Computed values

PbGeC2 (P-4m2, no. 115), +1% uniaxial strain along [110] by PET-OMat-S (machine-learned potential) => cell volume per atom 15.3 Å3/atom
HgZnGaP2 (P2/m), on the lattice of HgZnGaAs2 by DFT-PBE => D(E) averaged from about 0.2 eV below to about 0.2 eV above EF 0.388 states/eV per atom
HgPb3STe3 (P3m1, no. 156) by DFT-r2SCAN => theoretical bandgap 0.00 eV
SnGe (tin germanide) (F-43m, no. 216) by DFT-PBEsol => cell volume per atom 28.6 Å3/atom
cinnabar HgTe by PET-MAD-S 1.6 (machine-learned potential) => cell volume per atom 33.3 Å3/atom [lab value: HgTe (F-43m): volume = 34.01 Å³/atom (diffraction)]
Pt2Ti2GeSi (Pmn21, no. 31) by vdW-DF-C09 (remark: doubtful: the average over energy may be far from the value at the Fermi level itself, and can even change the other way) => D(E) averaged from about 0.4 eV below to about 0.4 eV above EF 0.469 states/eV per atom
KNbCl6 (potassium niobium chloride) (I-4m2, no. 119) by optB88-vdW (remark: doubtful) => directionally averaged hole effective mass (harmonic mean) 1.619 m_0
Nb3AlC2 (niobium aluminum carbide) (P63/mmc, no. 194) by PET-OMat-S (machine-learned potential) => cell volume per atom 13.7 Å3/atom
CaSrTi2O6 (Amm2), -1% biaxial strain in the (001) plane by r2SCAN+D3(BJ)-ATM => directionally averaged hole effective mass (harmonic mean) 1.228 m_0, energy difference ΔE with respect to the unstrained lattice 2.837 meV atom⁻¹, average in-plane normal stress (+ tensile, − compressive) -3.940 GPa
PtPdSi (platinum palladium silicide) (F-43m, no. 216) by DFT-PBE => cell volume per atom 15.7 Å3/atom
MgMnCr4O8 (I-4m2) by PBE+U => ΔEf -2.48 eV per atom
Ge2BiSbTe5 (R3m) by rev-vdW-DF2 => cell volume per atom 31.3 Å3/atom
AlBN2 (Cm, no. 8), +1.5% uniaxial strain along [010] by CHGNet 0.3.0 (machine-learned potential) => cell volume per atom 8.9 Å3/atom
Bi2Sb2SeTe5, sheet by HSE03 (remark: doubtful) => CBM depth below vacuum 4.41 eV
rock-salt CsCl, at 3 GPa by DFT-r2SCAN => theoretical bandgap 5.49 eV [lab value: CsCl (Pm-3m) at ambient pressure: band gap = 8.3 eV]
Zn2SeTe (P3m1), -2% biaxial strain in the (10-10) plane by DFT-PBE => c 6.777 Å, crystal density 5.405 g/cm³, ⟨dNN⟩ 2.511 Å, shortest Te–neighbor distance in the first coordination shell 2.606 Å, largest Te–ligand distance in the first coordination shell 2.643 Å, strain perpendicular to the (10-10) plane 1.580 %
Si (Ia-3, no. 206), +1% biaxial strain in the (001) plane by DFT (LDA) => cell volume per atom 18.1 Å3/atom [lab value: unstrained Si (Ia-3): volume = 18.26 Å³/atom (diffraction)]
AuSbSSe (R3m, no. 160), at 4 GPa by DFT-PBEsol (remark: doubtful) => theoretical bandgap 0.24 eV
TaZrC2 (tantalum zirconium carbide) (R-3m, no. 166) by DFT-PBEsol => crystal density 10.47 g/cm³, ⟨dNN⟩ 2.253 Å, cell parameter a 3.208 Å, c 15.81 Å, mean distance between the zirconium site and the 6 closest atoms 2.315 Å
Mo2SeTe3 (P3m1, no. 156) by DFT-r2SCAN (remark: doubtful: it includes the strain energy of another functional's geometry) => ΔEf -0.37 eV per atom
alpha-Li3Sb by DFT (LDA) => directionally averaged hole effective mass (harmonic mean) 0.458 m_0
Fe-Pt-Ni compound FePtNi (P3m1, no. 156), +2% biaxial strain in the (0001) plane, other dimensions held by DFT (LDA) => D(E) averaged from about 0.2 eV below to about 0.2 eV above EF 0.958 states/eV per atom, Fermi-surface average of vF 3.685 10⁵ m/s, spin polarization ratio near the Fermi energy -56.87 %, max. atomic spin moment ms 2.746 Bohr magnetons
Cr2O3 (R-3c), +1% biaxial strain in the (0001) plane, other dimensions held by rigid-ion Morse (force field) => energy difference ΔE with respect to the unstrained lattice 3.372 meV atom⁻¹, average in-plane normal stress (+ tensile, − compressive) 5.386 GPa
AlGaNAs (P3m1, no. 156), -2.4% biaxial strain in the (0001) plane by RPBE (remark: doubtful) => Fermi-surface average of vF 4.524 10⁵ m/s
Ga3In3As5Sb (Cm, no. 8), +0.75% uniaxial strain along [010] by PET-MAD-S 1.6 (machine-learned potential) => energy difference ΔE with respect to the unstrained lattice 0.331 meV atom⁻¹, σ_uniaxial (tensile > 0) 0.558 GPa
VNi3Si4 (vanadium nickel silicide) (Pm, no. 6) by DFT-r2SCAN => theoretical bandgap 0.00 eV
WSSe (R3m, no. 160), +1.5% biaxial strain in the (0001) plane by PBE+D3(BJ) => cell parameter a 3.268 Å, c 18.41 Å, crystal density 8.628 g/cm³, ⟨dNN⟩ 2.462 Å, shortest W–neighbor distance in the first coordination shell 2.422 Å, largest W–ligand distance in the first coordination shell 2.542 Å
La4Sb3 (lanthanum antimonide) (I-43d, no. 220) by DFT-PBEsol => ΔEf -1.15 eV per atom [lab value: formation enthalpy = -832.1 kJ/mol (300 K, direct-reaction isoperibol calorimetry)]
Ru3HgC (ruthenium mercury carbide) (Pm-3m, no. 221) by DFT (LDA) => total magnetic moment per atom 0.00 Bohr magnetons per atom
W2In2PSi (Amm2) by DFT (LDA) => cell volume per atom 18.1 Å3/atom
norsethite MgBaC2O6 (R-3c, no. 167) by r2SCAN+D4 => theoretical bandgap 5.11 eV
As4S3Te3 (C2/m, no. 12) by r2SCAN+rVV10 => crystal density 5.183 g/cm³, ⟨dNN⟩ 2.572 Å, cell parameter a 19.96 Å, cell length b 3.842 Å, c 6.523 Å, angle β between the conventional lattice vectors a and c 94.36 °